Calculated properties

Crystal; Symmetry; Functional; Result; measured
cubic SiP2O7; Pa-3, cubic; vdW-DF3-opt2; a 7.677 Å; a = 7.48 Å (K6_1 type)
Ni3TeO6; R3; MS2; E_f -1.2 eV atom⁻¹; formation enthalpy -1265 kJ/mol, or -1.311 eV/atom (powder, 298 K, transpiration vapour pressure)